Calculated properties

SrCu2SiSe4 [I222], (001) surface | r²SCAN | surface formation energy: 0.31 J/m^2
rhombohedral CdScO₂ [R3̄m] | r²SCAN | cell volume per atom: 14.5 Å^3/atom
high-pressure δ-vanadium(V) oxide, element: O, face: (1 0 0) | r²SCAN+U | surface oxygen vacancy formation energy: 1.85 eV
cubic LiRhAl₂ [Fm3̄m], (210) facet | r²SCAN | surface formation energy: 1.63 J/m^2
orthorhombic BaSrBiInSeS₄ [Cmc2₁], (112) facet | r²SCAN+rVV10 | surface formation energy: 0.69 J/m^2
hexagonal Ta₃₆AuSi₁₇C₁₈ [P6̄m2] | r²SCAN | cell volume per atom: 13.8 Å^3/atom
trigonal RbCaAl₃Si₅O₁₆ [P3] | r²SCAN+rVV10 | theoretical density: 2.79 g/cm³ | decomposition energy (negative if stable): 48 meV/atom | cohesive energy per atom: 6.37 eV per atom
monoclinic Nb₂Sb₃S₄ [P2₁/m], (001) facet | r²SCAN+D4 | surface formation energy: 0.19 J/m^2
triclinic As₆S₅ [P1], no spin | r²SCAN+rVV10 | theoretical density: 3.57 g/cm³ | cohesive energy per atom: 3.19 eV per atom
tetragonal ZnHfTe [P4/nmm] | r²SCAN+rVV10 | shear modulus G: 36 GPa | E-modulus: 95 GPa
monoclinic In₃Al₇Sb₁₀ [Cm] | r²SCAN+rVV10 | hydrogenic acceptor ionization energy EA: 46.9 meV | aB* of a hydrogen-like acceptor: 12.3 Å | static permittivity εs in the screened Coulomb potential of a point charge: 12.4
trigonal CaAl₂SiN₄ [P3₁21] | HSE | calculated direct gap Eg^dir: 4.49 eV
monoclinic Ho₃Ac(OH)₁₂ [Cm] | r²SCAN | theoretical density: 6.01 g/cm³ | decomposition energy (negative if stable): 18 meV/atom
BeGaAl2GeN5 [Cmc21] | r²SCAN | K0: 205 GPa
orthorhombic AgHg₂BS₄ [Pmn2₁] | HSE06 with spin-orbit coupling | HSE06 direct–fundamental gap difference including SOC: 0.00 eV | decrease in the HSE06 bandgap on including SOC: 0.01 eV
rhombohedral IrPtAlSi₃ [R3m] | r²SCAN | formation energy: -0.65 eV per atom
orthorhombic BaGaThTaN₃ [Cmcm] | r²SCAN | K0: 117 GPa
cubic Sc₃ZrC₃ [I4₁32] | r²SCAN | shear modulus G: 94 GPa | E-modulus: 227 GPa
Al3AsP2 [Imm2], interstitial H | r²SCAN+rVV10, against HSE06's band edges | energy separation between the deepest defect level and the nearest band edge: 0.99 eV | position of the defect's donor level below E_CBM: 0.99 eV | acceptor level position above Ev: 1.14 eV | H⁺ interstitial formation energy at the valence band edge: 0.97 eV
hexagonal Co₆GeSi [P6̄m2], (112̄0) facet | r²SCAN | WF: 4.51 eV
orthorhombic Bi₂GeO₅ [Cmc2₁] | HSE | calculated direct gap Eg^dir: 3.87 eV | calculated band gap including spin-orbit coupling: 3.60 eV | theoretical density: 7.96 g/cm³ | decomposition energy (negative if stable): 20 meV/atom; vs measured: Bi2GeO5 (orthorhombic, Cmc21): optical gap 3.35 eV (powder, nanostructure, from absorption edge near 370 nm, nanosheet microflowers, UV-vis diffuse reflectance)
hexagonal silicon phosphide (SiP) [P6₃/mmc] | HSE | calculated band gap: 1.58 eV; vs measured: SiP (Cmc21): band gap 1.71 eV
tetragonal Mo₂₃Rh₄Al₃ [P4/mmm] | r²SCAN | theoretical density: 9.84 g/cm³ | decomposition energy (negative if stable): 54 meV/atom | cohesive energy per atom: 5.59 eV per atom | DOS at the Fermi level: 0.62 per eV per atom
TlLa2SbO6 [P21/c], (011) surface | r²SCAN | ionisation potential from a semi-local functional: 4.81 eV | E_vac − E_CBM (semilocal DFT): 1.45 eV
triclinic SrAlSi₅O₂N₇ [P1] | HSE | calculated direct gap Eg^dir: 5.21 eV | calculated band gap including spin-orbit coupling: 4.75 eV
tetragonal CuBe₂InTe₄ [I4̄2m], (111) facet | r²SCAN+rVV10 (remark: may be polar) | surface formation energy: 0.60 J/m^2
rhombohedral Sr₆Mg₂Sb₂Te₅ [R3̄m], neutral Te monovacancy | r²SCAN+rVV10 | change in net spin moment caused by a single vacancy: 0.00 Bohr magnetons
trigonal HgMnTeO₆ [P3̄1c] | r²SCAN | shear modulus G: 36 GPa | E-modulus: 100 GPa
orthorhombic CsAlGeO₄ [Pna2₁] | r²SCAN | cell volume per atom: 17.4 Å^3/atom
tetragonal Ti₂VO₆ [P4₂/mnm], element: O | r²SCAN+U | surface oxygen vacancy formation energy: 1.77 eV
orthorhombic KTa₃O₈ [Cmcm], (010) facet | r²SCAN | surface formation energy: 0.22 J/m^2
monoclinic neodymium monosilicate (Nd₂SiO₅) [C2/c], (001) facet | r²SCAN | surface formation energy: 1.17 J/m^2